DFT results

Formula & Symmetry & System & Theory & Remark & Result & lab value \\
\hline
VMoS2Se2 & P3m1 & neutral Mo vacancy, 24-atom cell & DFT (LDA) & - & density of states within about 0.4 eV of the Fermi level 0.678 states/eV per atom; spin polarisation near the Fermi level -2.59 %; net spin moment of the cell 1.319 μB; largest spin moment on one atom 0.310 μB & - \\
FeCo2NiB2 & Fmm2 & (110) surface, 7.2 Å film & BLYP & - & work function 4.13 eV & - \\
WMo & P21/m & (001) surface, 5.2 Å film & AM05 & doubtful: it includes the strain energy of another functional's geometry & surface energy 3.46 J/m² & - \\
TiWN2 & Cm & - & DFT-PBE & doubtful & density of states within about 0.4 eV of the Fermi level 0.247 states/eV per atom & - \\
ZnAg$_5$Sb$_2$ & C2 & two widely spaced dopants & DFT-PBEsol & doubtful: the reference from which the result counts may be unsound & interaction energy of the pair (negative for attraction) -0.027 eV & - \\
Lu4S5O & C2 & As substituting for S (site 3 of 3), 5% As & PBE0 & doubtful & calculated widest gap near the Fermi level 2.212 eV & - \\
CaAl$_2$Si$_2$ & P-3m1 & - & DFT-PBEsol & - & volume 20.7 Å³ per atom & volume 21.11 Å³/atom (diffraction) \\
ordered Al$_{1.5}$In$_{0.5}$O$_3$ & R3 & - & SevenNet-l3i5 (machine-learned potential) & - & shear modulus (Hill average) 105.5 GPa; Young's modulus (Hill average) 269.5 GPa; highest zone-centre vibration of the computed cell 693.6 cm⁻¹; energy of mixing from In2O3 and Al2O3 in the R-3c structure 58.98 meV/atom; Poisson's ratio (Hill average) 0.277; longitudinal speed of sound in a polycrystal 8.292 km/s & - \\
2H-tungsten ditelluride & - & nanosheet, 3 layers thick & DFT (LDA) & - & electron affinity 3.96 eV & - \\
(001)-oriented SrAg$_2$Hg surface & Cmcm & 11.3 Å thick & RPBE & - & density of states within about 0.2 eV of the Fermi level 0.457 states/eV per atom & - \\
TiSiC$_2$ & P3m1 & neutral point defect C$_{\mathrm{i}}$, +2% biaxial epitaxial strain on (0001) (ordered-phase indexing), 32-atom simulation cell & PBE0 & - & calculated widest gap near the Fermi level 1.960 eV; calculated gap between filled and empty levels 1.960 eV & - \\
NbWMo & - & (010)-oriented slab, about 9 Å thick, orientation given in the ordered crystal's axes, with cobalt in place of the outermost molybdenum & DFT-PBE & - & calculated band gap 0.00 eV & - \\
SrHfRu$_2$Ge$_2$ & Pmn2$_1$ & - & DFT-PBE & - & volume 19.4 Å³ per atom & - \\
(010)-oriented TiCoNi$_2$Si$_2$ surface & Pmc2$_1$ & 20.5 Å thick & DFT (LDA) & - & density of states within about 0.2 eV of the Fermi level 0.797 states/eV per atom & - \\
Cd3SSeTe & Imm2 & (100) face, 8.9 Å thick & DFT-PBEsol & doubtful: it includes the strain energy of another functional's geometry & surface energy 0.30 J/m² & - \\
Hf2ZrTaSi8 & C222 & - & RPBE & - & density of states within about 0.4 eV of the Fermi level 0.250 states/eV per atom & - \\
ordered AlSb$_{0.4}$As$_{0.6}$ & Cm & - & PET-MAD-S 1.6 (machine-learned potential) & - & volume 25.4 Å³ per atom & - \\
Ga3AlPAs3 & Cm & (010) surface, 6.0 Å film & PET-OMat-S (machine-learned potential) & - & surface energy 0.67 J/m² & - \\
ZrVS$_4$ & Pc & - & PBEsol+U & - & largest spin moment on one atom 1.563 μB & - \\
Mg$_4$SnSiO$_8$ & F-43m & neutral point defect Sn$_{\mathrm{Mg}}$, 28-atom supercell, referenced to the pure elements & DFT (r2SCAN) & - & formation energy 6.00 eV & - \\
SnGe4STe4 & Cm & (010) surface, 4.2 Å film & DFT (LDA) & - & electron affinity 4.20 eV & - \\
MgCu2-type ZrFe$_2$ & - & - & DFT-PBE & - & density of states within about 0.4 eV of the Fermi level 0.887 states/eV per atom; spin polarisation near the Fermi level -14.53 %; largest spin moment on one atom 1.879 μB & ordered moment 1.56 μB (MgCu2 type, for Fe) \\
InSn & P4/mmm & (110) surface, 9.4 Å film & DFT (LDA) & - & work function 4.17 eV & - \\
CdBiO2Cl & P21/m & sheet, 1 layer & PBE+D3(BJ) & - & cleavage energy 0.80 J/m² & - \\
WPI & P6$_3$mc & nanosheet, 2 layers thick & r2SCAN+rVV10 & - & density of states within about 0.2 eV of the Fermi level 0.477 states/eV per atom & - \\
BiSbSe2Te & R3m & sheet, 2 layers & PBEsol+D3(BJ) & - & cleavage energy 0.72 J/m² & - \\
Bi$_3$SbSe$_3$Te$_3$ & - & point defect I$_{\mathrm{Se}}$ (next to 3 Bi) in a sheet, 1 in every 6 substituted & SevenNet-0 (machine-learned potential) & - & substitution energy -0.25 eV & - \\
(100)-oriented MgW surface & Cmmm & 6.7 Å thick & DFT-PBE & - & mean distance to the nearest neighbour 2.683 Å; distance between the film's outermost nuclei 5.527 Å; shortest distance between two atoms 2.576 Å & - \\
indium monotelluride & P-6m2 & nanosheet, 1-layer & PBE+D3(BJ) & - & cleavage energy 0.31 J/m² & - \\
YBa$_2$Cu$_3$O$_7$ & Pmmm & point defect N$_{\mathrm{O}}$ (site 2 of 4), 14.3% N-doped & DFT (r2SCAN) & - & lattice constant a 3.750 Å; lattice constant b 3.926 Å; lattice constant c 11.73 Å; mean distance from the doped site to its 2 nearest neighbours 1.916 Å; change in volume per atom 0.345 % & - \\
(010)-oriented gold(III) oxide surface & Fdd2 & 9.6 Å thick & DFT-PBEsol & - & ionization potential 6.56 eV & - \\
TlCsI2 & P-3m1 & (10-10) face, 9.0 Å thick & DFT-PBEsol & - & electron affinity 2.61 eV & - \\